First-principles data

Zr₂TiS₂Se₄ in C2/m, +2.25% biaxial (010) strain at constant perpendicular cell length
functional: rVV10
remark: without LO-TO splitting
highest-frequency Γ mode without LO–TO splitting: 293 cm^-1

ordered In₀.₂₅Al₀.₇₅N in P3m1, under uniaxial strain of +3% in the [0001] direction
functional: DFT (r2SCAN)
remark: without LO-TO splitting
highest-frequency Γ mode without LO–TO splitting: 807 cm^-1

VSc₃O₄Cl₄ in Fmm2
functional: HSE06+D3(BJ)
remark: without LO-TO splitting
highest-frequency Γ mode without LO–TO splitting: 689 cm^-1

CoCu₂Ba₂O₂S₂ in I4/mmm, 6 GPa
functional: DFT (PBEsol)
remark: without LO-TO splitting
highest-frequency Γ mode without LO–TO splitting: 559 cm^-1

InAu2Bi in Pmmn
functional: DFT (r2SCAN)
remark: without LO-TO splitting
highest-frequency Γ mode without LO–TO splitting: 166 cm^-1

Heusler HfPd2Sn in Fm-3m, +0.8% biaxial strain in the (001) plane
functional: DFT (r2SCAN)
remark: without LO-TO splitting
highest-frequency Γ mode without LO–TO splitting: 149 cm^-1

ordered Sr₀.₅Ca₀.₅Au in Amm2
functional: PET-OMat-S (machine-learned potential)
remark: without LO-TO splitting
highest-frequency Γ mode without LO–TO splitting: 157 cm^-1

TaTi₅ in P6̄2m
functional: DFT (PBEsol)
remark: without LO-TO splitting
highest-frequency Γ mode without LO–TO splitting: 274 cm^-1

CoNaO₂ in P4/nmm
functional: DFT (PBEsol)
remark: not the ground state; doubtful: two programs disagree under PBEsol; without LO-TO splitting
highest-frequency Γ mode without LO–TO splitting: 772 cm^-1
expt.: CoNaO2 (R-3m): highest zone-centre phonon = 586 cm⁻¹ (powder, Raman scattering)

ordered Ge₀.₆Sn₀.₄Se₀.₂Te₀.₈ in I4mm
functional: DFT (PBEsol)
remark: without LO-TO splitting
highest-frequency Γ mode without LO–TO splitting: 165 cm^-1

ordered Mg₀.₅Hg₀.₅SnAs₁.₅P₀.₅ in P1, +2.25% biaxial (001) strain at constant perpendicular cell length
functional: PET-OMat-S (machine-learned potential)
remark: without LO-TO splitting
highest-frequency Γ mode without LO–TO splitting: 299 cm^-1

FeAs2 in Pnnm, at 2 GPa
functional: PET-OMAD-S (machine-learned potential)
remark: without LO-TO splitting
highest-frequency Γ mode without LO–TO splitting: 334 cm^-1

CsKSb2O4 in C2
functional: DFT (PBEsol)
remark: without LO-TO splitting
highest-frequency Γ mode without LO–TO splitting: 597 cm^-1

GaCl₂Br in C2/m
functional: PET-OMAD-S+D3(BJ) (machine-learned potential)
remark: without LO-TO splitting
highest-frequency Γ mode without LO–TO splitting: 425 cm^-1

AgY₂ in I4/mcm
functional: DFT (r2SCAN)
remark: without LO-TO splitting
highest-frequency Γ mode without LO–TO splitting: 131 cm^-1

MgTa₃ in P4/mmm, at the lattice parameters of Ta₃In
functional: DFT (PBEsol)
remark: without LO-TO splitting
highest-frequency Γ mode without LO–TO splitting: 287 cm^-1